First-principles data

With r2SCAN meta-GGA, we obtain for L21 Ru2TiSn a volume of 15.3 Å³ per atom.
With HSE06+D3, we obtain for SiNF7 (R3m) a calculated least direct gap of 8.44 eV, a density of 1.76 g/cm³ and an energy above competing phases of 17 meV/atom.
With a Pourbaix diagram (r²SCAN+U, with tabulated energies of ions and oxides), we obtain for LiYVWO6 (P2_1) (pH: 7) a driving force to decompose in water at pH 7 and 1.23 V of 0.47 eV per atom, a share of its atoms other than O and H that dissolve or leave as gas at pH 7 and 1.23 V of 50 % and a volume of the solids with oxygen that it turns into at pH 7 and 1.23 V, over its own of 0.7.
Calculations on the (041) manganese aluminum boride MAB phase surface with DFT (PBEsol) yield a work function of 4.92 eV.
With HSE06 hybrid DFT, we obtain for Y2O2S (yttrium oxysulfide) (P6_3/mmc) a net moment of 0.00 μB per atom.
Calculations on PbAs2Po4 (C2/m) with HSE06 hybrid DFT yield a calculated band gap of 0.30 eV.
With r2SCAN meta-GGA, we obtain for Sc3MgRu4 (Im-3m) (remark: the magnetic order is undecided) a net moment of 0.11 μB per atom.
Calculations on GdSiBO5 (P2_1/c) with r2SCAN meta-GGA yield a shear modulus of 84 GPa and a Young's modulus of 213 GPa.
With Boltzmann equation in r²SCAN, with Sc's mass set to 175, we obtain for LuScH2O2 (P-4m2) (temperature: 300, grain: 20, mass of: Sc, mass: 175.0) a share of the lattice thermal conductivity that is tunnelling between modes at 300 K by the Boltzmann equation in r2SCAN, with one element's mass changed of 1.00 %, a share of the heat-carrying phonons' scattering that is by four-phonon collisions at 300 K by the Boltzmann equation in r2SCAN, with one element's mass changed of 7.0 %, a free path beyond which half of the heat is carried at 300 K by the Boltzmann equation in r2SCAN, with one element's mass changed of 45.7 nm, a lattice thermal conductivity along a at 300 K by the Boltzmann equation in r2SCAN, with one element's mass changed of 14.08 W/(m K), a lattice thermal conductivity along b at 300 K by the Boltzmann equation in r2SCAN, with one element's mass changed of 14.08 W/(m K) and a lattice thermal conductivity along c at 300 K by the Boltzmann equation in r2SCAN, with one element's mass changed of 12.22 W/(m K).
With Boltzmann equation in PET-MAD, on a structure that the potential relaxed and DFT didn't, we obtain for CsKHfTaON3 (Pbca) (temperature: 300) a mean lattice thermal conductivity at 300 K by the Boltzmann equation in a learned potential of 1.19 W/(m K), a lattice thermal conductivity in its best direction at 300 K by the Boltzmann equation in a learned potential of 1.25 W/(m K), a lattice thermal conductivity in its worst direction at 300 K by the Boltzmann equation in a learned potential of 1.14 W/(m K), a ratio of the best direction's lattice thermal conductivity to the worst's at 300 K by the Boltzmann equation in a learned potential of 1.09, a mean lattice thermal conductivity with one isotope of each element at 300 K by the Boltzmann equation in a learned potential of 1.19 W/(m K) and a mean width of the phonons, as a share of their frequency, at 300 K by the Boltzmann equation in a learned potential of 4.19 %.
With r²SCAN+rVV10, we obtain for the (11-1) surface of α-AgSbS2 (C2/c) a surface energy of 0.44 J/m².
With r²SCAN+rVV10, we obtain for K3Lu(AsO4)2 (P-3m1) a volume of 15.2 Å³ per atom.
Calculations on NaMg2Bi2 (P-3m1) with r²SCAN+rVV10 yield an energy of formation of -0.32 eV per atom.
Calculations on β-yttrium disilicate (C2/m) (temperature: 300) with r2SCAN meta-GGA yield a lattice thermal conductivity in its best direction at 300 K by the Boltzmann equation in r2SCAN of 10.62 W/(m K), a mean lattice thermal conductivity with one isotope of each element at 300 K by the Boltzmann equation in r2SCAN of 8.28 W/(m K), a share of the heat-carrying phonons' scattering that is by four-phonon collisions at 300 K by the Boltzmann equation in r2SCAN of 16.2 %, a free path beyond which half of the heat is carried at 300 K by the Boltzmann equation in r2SCAN of 33.9 nm, a lattice thermal conductivity along a at 300 K by the Boltzmann equation in r2SCAN of 10.60 W/(m K) and a lattice thermal conductivity along b at 300 K by the Boltzmann equation in r2SCAN of 5.93 W/(m K). As measured, it has a thermal conductivity of 5.4 W/(m K) (295 K).
Calculations on the (001) TlAgS surface (Pbca) with r2SCAN meta-GGA yield a surface energy of 0.20 J/m².
Calculations on BiS2 (bismuth disulfide) (C2/m) with r²SCAN+rVV10 yield an energy of formation of -0.30 eV per atom.
With r2SCAN meta-GGA, we obtain for Nb9O8N (P4/mmm) (spin-orbit: if heavy) a phonon-limited resistivity at 300 K along the best direction in r2SCAN, with any correction for spin-orbit coupling of 23.25 μΩ cm, a ratio of the highest to the lowest resistivity by direction in r2SCAN, with any correction for spin-orbit coupling of 1.12, a phonon-limited resistivity at 77 K by Ziman's formula in r2SCAN, with any correction for spin-orbit coupling of 2.58 μΩ cm, a rise of the phonon-limited resistivity with temperature at 300 K in r2SCAN, with any correction for spin-orbit coupling of 0.395 % per K, a Drude lifetime of the electrons at 300 K of 9.7 fs and a plasma energy in r2SCAN of 4.59 eV.
Calculations on Al9PbBi2Sb7Te (R3m) with r2SCAN meta-GGA yield an energy of formation of -0.22 eV per atom.
Calculations on LiO2 (lithium superoxide) (P4/mbm) with r2SCAN meta-GGA yield a bulk modulus of 79 GPa.
With G0W0 with spin-orbit coupling, we obtain for LaI3 (lanthanum iodide) (R-3c) a calculated band gap of 4.38 eV. In experiments on LaI3 (Cmcm), the band gap is 3.3 eV.
Calculations on FeO (iron(II) oxide) (Ama2) with r²SCAN+U yield a largest atomic moment of 3.45 μB, a magnetisation of 0.00 T and a lead of parallel spins over the best other order of -32 meV per magnetic atom. Experimentally, FeO (Fm-3m) has an ordered moment of 4.03 μB (for Fe, for the composition Fe₀.₉₉O, at 8 K, by neutron diffraction, on a powder).
With r²SCANh, we obtain for RuP3 (Im-3) an energy of formation of -0.46 eV per atom.
Calculations on Pd16S7 (I-43m) with r2SCAN meta-GGA yield a bulk modulus of 144 GPa.
With r²SCAN+D3, we obtain for the (10-10) surface of Ba3C (P63/mcm) a work function of 2.34 eV.
With a fit to the RPA's screening (on r²SCAN's bands), we obtain for SiC (silicon carbide) (Pbca) an inverse range of the screening of 1.42 Å⁻¹.
Calculations on TlZn4TaO7 (P63mc) (temperature: 300) with Boltzmann equation in PET-MAD, on a structure that the potential relaxed and DFT didn't yield a share of the lattice thermal conductivity that is tunnelling between modes at 300 K by the Boltzmann equation in a learned potential of 7.68 %, a share of the heat-carrying phonons' scattering that is by four-phonon collisions at 300 K by the Boltzmann equation in a learned potential of 7.3 %, a free path beyond which half of the heat is carried at 300 K by the Boltzmann equation in a learned potential of 21.7 nm, a lattice thermal conductivity along a at 300 K by the Boltzmann equation in a learned potential of 4.36 W/(m K), a lattice thermal conductivity along b at 300 K by the Boltzmann equation in a learned potential of 4.36 W/(m K) and a lattice thermal conductivity along c at 300 K by the Boltzmann equation in a learned potential of 3.44 W/(m K).
Calculations on Ba3ThTl2Pb6 (P-3m1) with r²SCAN+rVV10 yield a volume of 34.9 Å³ per atom.
Calculations on In2N (P-3m1) with r2SCAN meta-GGA yield a density of 6.76 g/cm³, an energy above competing phases of 184 meV/atom, a cohesive energy of 3.08 eV/atom and a states at Fermi level of 0.21 per eV per atom.
With r2SCAN meta-GGA, we obtain for SrYMgFeO6 (Pc) a bulk modulus of 157 GPa.
With r2SCAN meta-GGA, we obtain for CsSbO(OH)4 (P-1) a volume of 12.5 Å³ per atom.
With r²SCAN+rVV10, we obtain for Al6Sb4Te3 (Imm2) a shear modulus of 21 GPa and a Young's modulus of 52 GPa.
With HSE06 hybrid DFT, we obtain for K6O2Se (P-31m) a calculated band gap of 1.96 eV.